Simulation summary

Task: estimate the GGA-PBE result for In2Bi (space group P6/mmm).
Answer: mean Fermi speed 9.274 10⁵ m/s

Q: What does PBE+D3(BJ) give for In2Ga2Se3Te (space group P3m1) (-4.5% biaxial strain parallel to (0001))?
A: The average volume per atom is 26.3 Å3/atom.

Task: estimate the r2SCAN+rVV10 result for a 2D form of GeSe (remark: doubtful).
Answer: electron effective mass 0.17 mₑ

Q: What does GGA-PBEsol give for Ba2HfZrO6 (space group P4/mmm) (-1% axial strain in the [110] direction)?
A: The mean transverse normal strain is 0.263 %.

Q: What does GGA-PBEsol give for zinc-blende InSb (space group F-43m) (+2% biaxial strain parallel to (001))?
A: The strain-induced change in total energy is 4.609 meV atom⁻¹ and the average in-plane stress (tensile positive) is 1.072 GPa.

Q: What does GFN1-xTB (tight binding) give for BP (space group Fmm2)?
A: The lowest optical-branch frequency at the BZ center (negative for an imaginary mode) is -244.3 cm^-1.

Task: estimate the GGA-PBEsol result for Ti2SiGe (space group Pmmm) (-1.5% biaxial strain parallel to (001)).
Answer: longest Si bond length in the first coordination shell 2.890 Å and out-of-plane strain normal to (001) 1.865 %

Q: What does PET-OMAD-S (machine-learned potential) give for Sc2PtCdZn2 (space group Amm2)?
A: The average volume per atom is 17.3 Å3/atom.

Task: estimate the r²SCAN result for CrTi2VC4 (space group C2/m) (+1.6% biaxial strain in the (100) plane).
Answer: a 9.824 Å, b-axis length 3.017 Å, lattice parameter c 5.231 Å, mass density 5.366 g cm⁻³, average nearest-neighbor distance ⟨d_NN⟩ 2.104 Å and shortest Ti–X distance (X in the first shell) 2.149 Å

Q: What does PBE+D3(BJ) give for 2H-WSe2 (-1.5% biaxial strain parallel to (0001))?
A: The lowest optical-branch frequency at the BZ center (negative for an imaginary mode) is 28.00 cm^-1 and the mean clamped-ion dielectric constant is 13.09.

Q: What does HSE06@PBE give for a 2D form of Hf3Se5S (+0.8% in-plane biaxial strain)?
A: The calculated band gap is 1.66 eV.

Q: What does GGA-PBEsol give for a 2D form of Sb2Te3?
A: The electron affinity is 4.31 eV.

Q: What does HSE06 give for a 2D form of Sn3S2Te3Se?
A: The calculated band gap is 0.74 eV.

Task: estimate the GGA-PBEsol result for HfSn2SiO8 (space group Pm).
Answer: reciprocal of the direction-averaged inverse hole effective mass 1.682 mₑ

Q: What does LDA give for Cd2I3Cl (space group R-3m) (+1.6% biaxial strain parallel to (0001))?
A: The calculated direct gap E_g,dir is 1.686 eV.

Task: estimate the GGA-PBEsol result for AuAg3In2 (space group P-6m2) (at 2 GPa).
Answer: average volume per atom 18.2 Å3/atom

Q: What does GGA-PBE give for CoAu3AgCd3 (space group P4mm) (-1.6% axial strain in the [001] direction)?
A: The density of states N(E) averaged over approximately E_F ± 0.2 eV is 0.556 states/eV per atom, the spin polarisation near the Fermi level is -47.99 %, the maximum local spin moment is 1.527 μB, the strain-induced change in total energy is 0.468 meV atom⁻¹ and the tension-positive uniaxial stress is -0.485 GPa.

Task: estimate the PW91 result for α-WO3 (space group P4/nmm) (+0.75% axial strain in the [001] direction) (remark: without LO-TO splitting).
Answer: maximum zone-center phonon frequency (no LO-TO splitting) 1027 cm^-1

Q: What does PET-MAD-S 1.6+D3(BJ) (machine-learned potential) give for Ba2YNbO6 (space group Fm-3m) (+1% (111) biaxial strain, out-of-plane dimension fixed)?
A: The strain-induced change in total energy is 2.966 meV atom⁻¹ and the average in-plane stress (tensile positive) is 3.106 GPa.

Q: What does HSE06 give for LuYO3 (space group P3m1) (+2% (0001) biaxial strain, out-of-plane dimension fixed)?
A: The calculated direct gap E_g,dir is 5.836 eV.

Q: What does GGA-PBEsol give for LaLuO3 (space group P3m1)?
A: The static dielectric constant ε_0 is 21.3.
In the lab, LaLuO3 (perovskite, Pnma) shows a static permittivity of 22 (single crystal).

Q: What does GGA-PBE give for Ta2NbPO10 (space group Pm) (constrained to the Ta2NbVO10 lattice)?
A: The calculated band gap is 1.56 eV.

Q: What does RPBE give for SiGeO4 (space group Pmn21) (remark: doubtful: it includes the strain energy of another functional's geometry)?
A: The E_f is -1.81 eV atom⁻¹.

Q: What does PBE+D3(BJ) give for LiOH (space group P4/nmm) (-1% biaxial strain parallel to (001))?
A: The lowest optical-branch frequency at the BZ center (negative for an imaginary mode) is 287.1 cm^-1, the mean clamped-ion dielectric constant is 2.375, the mean long-wavelength refractive index is 1.541 and the double refraction (n_e − n_o) is -0.040.
When unstrained LiOH (P4/nmm) is measured, the refractive index is 1.464.

Q: What does GGA-PBEsol give for GaAl7P8 (space group Pm) (-2% axial strain in the [010] direction)?
A: The reciprocal of the direction-averaged inverse hole effective mass is 0.414 mₑ, the strain-induced change in total energy is 3.288 meV atom⁻¹ and the tension-positive uniaxial stress is -2.596 GPa.

Task: estimate the PET-OMat-S (machine-learned potential) result for Co2Ni2Ru (space group R-3m) (remark: not the ground state).
Answer: average volume per atom 11.6 Å3/atom

Task: estimate the PBE0@PBE result for HfZrGe2O8 (space group I-4m2) (-1.5% biaxial strain parallel to (001)).
Answer: calculated direct gap E_g,dir 7.029 eV

Q: What does r²SCAN give for GaAlSb2 (space group P-4m2)?
A: The electron effective mass is 0.13 mₑ.

Q: What does GGA-PBEsol give for In2AsSb (space group P-4m2) (remark: without LO-TO splitting)?
A: The maximum zone-center phonon frequency (no LO-TO splitting) is 196 cm^-1.

Task: estimate the rev-vdW-DF2 result for WMoTe4 (space group P-6m2) (remark: doubtful).
Answer: reciprocal of the direction-averaged inverse hole effective mass 1.429 mₑ

Task: estimate the MACE-MPA-0 (machine-learned potential) result for PbLaFeTiO6 (space group F-43m) (remark: without LO-TO splitting).
Answer: maximum zone-center phonon frequency (no LO-TO splitting) 574 cm^-1

Task: estimate the rigid-ion Morse (force field) result for h-BaTiO3 (-1% axial strain in the [1-100] direction).
Answer: average volume per atom 13.2 Å3/atom
Experimentally, unstrained BaTiO3 (P63/mmc) has a volume of 13.21 Å³/atom (296 K, diffraction).